DFT results

At the DFT-HSE06 level, LiHfNO (Pmmn) shows a density of 8.466 g/cm³, a mean distance to the nearest neighbour of 2.119 Å, a lattice constant a of 3.168 Å, a lattice constant b of 4.267 Å, a lattice constant c of 6.252 Å and a mean distance from the Hf site to its 6 nearest neighbours of 2.146 Å.

At the DFT-r2SCAN level, Sn3As4 (I-43d) shows a formation energy of 0.1 eV per atom.

At the DFT-r2SCAN level, PtCu3 (Cmmm) shows a density of 12.66 g/cm³, a mean distance to the nearest neighbour of 2.587 Å, a lattice constant a of 5.249 Å, a lattice constant b of 7.036 Å, a lattice constant c of 2.738 Å and a mean distance from the Cu site to its 12 nearest neighbours of 2.618 Å.

According to DFT-r2SCAN, Cu2CdSiS4 (Pc) has an electron effective mass of 0.21 electron masses.

At the r²SCAN+SOC level, InSb3N2As2 (P3m1) shows a volume of 27 Å³ per atom.

According to PBEsol+D3, Zn4SeSPo2 (I-4) (ε_[110] = +1%, uniaxial) has a volume of 25 Å³ per atom.

At the DFT-PBEsol level, InGa5As6 (P31m) (ε_[11-20] = +3%, uniaxial) (remark: without LO-TO splitting) shows a highest zone-center phonon of 260 cm⁻¹.

At the DFT-HSE06 level, ZrTiNi2Ge4 (P4mm) (at 5 GPa) shows a computed band gap of 0.0 eV.

At the WC level, InAl3P2Sb2 (P3m1) shows a computed smallest direct gap of 0.312 eV.

At the DFT-PBEsol level, Ti3PbB (Pm-3m) shows a bulk modulus of 133 GPa.

At the AM05 level, rock-salt ZnO (ε_[001] = -1%, uniaxial) (remark: without LO-TO splitting) shows a highest zone-center phonon of 302 cm⁻¹. In experiments on ZnO (P63mc), the highest zone-centre phonon is 552 cm⁻¹ (the silent B1 mode, at 10 K, by inelastic neutron scattering, on a single crystal).

At the DFT-HSE06 level, YTiCu2 (P4/mmm) (same cell size and shape as YTiRu2) shows a computed band gap of 0.0 eV.

At the BLYP level, MnNi2Ga (P4/mmm) (remark: doubtful: it includes the strain energy of another functional's geometry) shows a formation energy of -0.2 eV per atom. Experimentally, MnNi2Ga (Fm-3m) has a formation enthalpy of -119 kJ/mol (give or take 0.04, by high-temperature direct reaction calorimetry).

At the HISS level, PtAu2 (P-3m1) shows a density of states within about 0.2 eV of the Fermi level of 0.302 states/eV per atom and a mean Fermi velocity of 11.10 10⁵ m/s.

At the DFT-PBEsol level, TiZr5C3 (R3) (remark: without LO-TO splitting) shows a highest zone-center phonon of 590 cm⁻¹.

At the r²SCAN+SOC level, MgYAlGe2 (P3m1) shows a volume of 22 Å³ per atom.

According to SevenNet-0 (machine-learned potential), LuSbS4 (C2/c) has a volume of 22 Å³ per atom.

At the vdW-DF3-opt1 level, ZrPtZn2 (F-43m) shows a formation energy of -0.6 eV per atom.

According to SevenNet-0 (machine-learned potential), V4FeMo3 (Fmmm) has a formation energy of 0.0 eV per atom.

According to DFT-r2SCAN, MAX-phase Mo2GaC (+2% equibiaxial strain in (0001)) has a volume of 13 Å³ per atom.

At the MACE-MPA-0 (machine-learned potential) level, Li2Nb2Se3Te (P3m1) (remark: without LO-TO splitting) shows a highest zone-center phonon of 319 cm⁻¹.

At the r²SCAN+D3(BJ) level, ZrPt2SSe5 (P3m1) (ε_[0001] = +0.75%, uniaxial) shows a density of states within about 0.2 eV of the Fermi level of 0.097 states/eV per atom.

According to DFT-PBEsol, CaCo2As2 (P-3m1) has a volume of 17 Å³ per atom.

According to DFT-r2SCAN, LaCuSnS3 (P21/m) (remark: doubtful: it relaxed to a cell whose proportions differ from the given one's by over 8%) has an electron effective mass of 0.96 electron masses.